formula; symmetry; system; method; remark; result; measured
NbWO4; Cmmm; +1.5% uniaxial strain along [100], other dimensions held; GGA-PBE; -; density of electronic states g(E) within roughly 0.2 eV on either side of the Fermi level 0.481 states/eV per atom; -
Nb2Mo2S5Se3; -; sheet, +1% biaxial strain in its plane; r²SCAN+rVV10; -; WF 5.99 eV; -
In5ScN6; R3; -; r²SCAN; -; "theoretical density 6.300 g cm⁻³; ⟨d_NN⟩ 2.140 Å; unit-cell parameter a 6.138 Å; lattice constant c 17.04 Å; average Sc-site bond length (4 nearest neighbors) 2.109 Å"; -
MnRuCo2Pt2Ni2; P4/mmm; -; r²SCAN; -; "density of electronic states g(E) within roughly 0.4 eV on either side of the Fermi level 0.753 states/eV per atom; spin polarization near E_F -18.77 %; largest local magnetic moment (spin contribution) 3.685 Bohr magnetons"; -
GaBP2; P3m1; -; GGA-PBE; -; average electron effective mass 0.33 m0; -
In2GaP3; I-4m2; (001) biaxial strain, ε = -1%; GGA-PBEsol; -; "energy difference ΔE with respect to the unstrained lattice 1.577 meV per atom; half-trace of the in-plane stress tensor (compression negative) -1.048 GPa"; -
ZrO2; Pbcn; -; rigid-ion Morse (force field); -; volume 12.6 Å^3/atom; ZrO2 (P21/c): volume = 11.88 Å³/atom (diffraction)
GeSiO4; C2; -; PBE0; -; calculated min. direct gap 6.700 eV; -
Cd2SSe; P3m1; -; GGA-PBE; -; hole effective mass m_h* harmonically averaged over directions 0.246 m0; -
Pd5PbSn; R3m; -; GGA-PBEsol; doubtful: it includes the strain energy of another functional's geometry; formation energy from the elements -0.18 eV per atom; -
CsRbCoF4; Pnma; -; PBE+U; -; formation energy from the elements -2.71 eV per atom; -
MgZnO2; P-4m2; (001) biaxial strain, ε = -1.2%; GGA-PBE; -; "energy difference ΔE with respect to the unstrained lattice 1.119 meV per atom; half-trace of the in-plane stress tensor (compression negative) -1.284 GPa"; -
Cs2PbBrI5; I4mm; -; vdW-DF; doubtful; density of electronic states g(E) within roughly 0.2 eV on either side of the Fermi level 0.354 states/eV per atom; -
Ge2O3; Cmcm; -; MACE-MPA-0 (machine-learned potential); doubtful: it includes the strain energy of another functional's geometry; formation energy from the elements -1.47 eV per atom; -
CdZnO2; P-6m2; -; GGA-PBEsol; -; calculated electronic band gap 0.00 eV; -
Ti3Co3Ge2Si; P-6; -; GGA-PBEsol; -; "unit-cell parameter a 6.034 Å; lattice constant c 3.724 Å; theoretical density 6.982 g cm⁻³; ⟨d_NN⟩ 2.397 Å; minimum distance from Si to its nearest neighbors 2.290 Å; maximum first-shell bond length around silicon 2.558 Å"; -
full-Heusler Co2ZrGa; Fm-3m; -; MACE-MPA-0 (machine-learned potential); -; "Hill-averaged shear modulus G_H 75.53 GPa; E_VRH 198.2 GPa; elastic stiffness constant C11 238.7 GPa; elastic stiffness constant C12 144.8 GPa; elastic stiffness constant C44 103.9 GPa; isotropic Poisson ratio (VRH) 0.312"; -
As4Se3S3; -; atomically thin sheet, uniaxial Δa/a_0 = -1%, with a the shortest lattice vector; GGA-PBE; doubtful; hole effective mass m_h* harmonically averaged over directions 0.962 m0; -
CSi7; R3m; -; PET-OMat-S (machine-learned potential); -; formation energy from the elements 0.21 eV per atom; -
TaNb; P4/nmm; P4/nmm order with 50% unlike pairs; revPBE; doubtful: it includes the strain energy of another functional's geometry; energy measured from that of the P4/nmm ordering with an unlike-pair fraction of 25% -3.107 meV per atom; -
In2TeSe; -; sheet, -1% biaxial strain in its plane; r²SCAN; -; ionization energy 5.43 eV; -
HfZrSe4; C2/m; -3% uniaxial strain along [100]; PBE+D3(BJ); -; volume 23.9 Å^3/atom; -
zincblende BAs; -; (001) biaxial strain, ε = -1.6%; PET-OMat-S (machine-learned potential); without LO-TO splitting; top zone-centre optical mode 703 cm-1; unstrained BAs (zinc blende, F-43m): highest zone-centre phonon = 698 cm⁻¹ (single crystal, 294 K, Raman spectroscopy)
InS; -; sheet, -0.8% uniaxial strain in its plane, at right angles to a shortest lattice vector; PBEsol+D3(BJ); -; average electron effective mass 0.24 m0; -
Zr3O; R-3c; -; GGA-PBEsol; -; "unit-cell parameter a 5.592 Å; lattice constant c 15.45 Å; theoretical density 6.899 g cm⁻³; ⟨d_NN⟩ 2.248 Å"; a = 5.63, c = 15.592 Å (diffraction)
MgS; F-43m; -; HSE06@PBE; -; calculated min. direct gap 4.498 eV; -
Zr2NbN3; I4/mmm; uniaxial strain ∥ [001]: +0.5%; WC; -; density of electronic states g(E) within roughly 0.2 eV on either side of the Fermi level 0.403 states/eV per atom; -
SrHfMn2Ga10; Pmmm; -; MACE-MPA-0 (machine-learned potential); -; bulk modulus 63 GPa; -
AuGaTe2; P3m1; -1% biaxial strain in the (0001) plane; LDA; -; "density of electronic states g(E) within roughly 0.2 eV on either side of the Fermi level 0.382 states/eV per atom; energy difference ΔE with respect to the unstrained lattice 1.715 meV per atom; half-trace of the in-plane stress tensor (compression negative) -0.869 GPa"; -
Cd4SeTe3; R3m; -; SevenNet-l3i5 (machine-learned potential); -; volume 34.8 Å^3/atom; -
InGaSb2; Cm; -; PET-MAD-S 1.6 (machine-learned potential); without LO-TO splitting; top zone-centre optical mode 210 cm-1; -
Mg4SnGeSi2N8; P1; uniaxial strain ∥ [001]: +2%; GGA-PBEsol; -; "maximum first-shell bond length around nitrogen 2.124 Å; mean ε_trans -0.675 %"; -